We ran PBE+D4 on an InP(110) slab (thickness t = 14.5 Å) and found that its IP is 5.3 eV. Experimentally, the (110) surface of InP (F-43m) has an ionisation energy of 5.85 eV ((110) face, photoemission). We ran PBEsol on rock-salt ZrN (space group Fm-3m) and found that its K_0 is 271 GPa. Experimentally, it has a bulk modulus of 216 GPa (single crystal, from measured single-crystal elastic constants). We ran PBEsol on F_O (next to 1 Si and 2 Ti) in TiSiO4 (space group Cmmm) (25% F-doped) and found that its lattice parameter a is 6.864 angstrom, its b lattice parameter is 6.301 angstrom, its unit-cell parameter c is 2.659 angstrom and its average distance from the dopant site to its 3 nearest neighbors is 2.096 angstrom. We ran PBEsol on the (110) surface of NiZnSb (space group F-43m) (6.2 Å film) and found that its work function is 4.6 eV. We ran RPBE on a ZnSnO3(100) slab (space group C2/m) (thickness t = 12.6 Å) (remark: doubtful: it includes the strain energy of another functional's geometry) and found that its surface energy is 0.5 J m⁻². We ran PBEsol on S_N in Hf3CN2 (space group P-3m1) (sublattice concentration 1/8) and found that its energy of substitution is 2.7 eV. When ordered CdTe0.5Se0.5 (space group P-4m2) is calculated with BLYP, the atomic volume is 34 Å³ per atom. We ran PBE+D3(BJ) on a sheet of Sb2Te3 (space group Pnma) (2 layers) (remark: doubtful) and found that its CBM effective mass is 0.16 m0.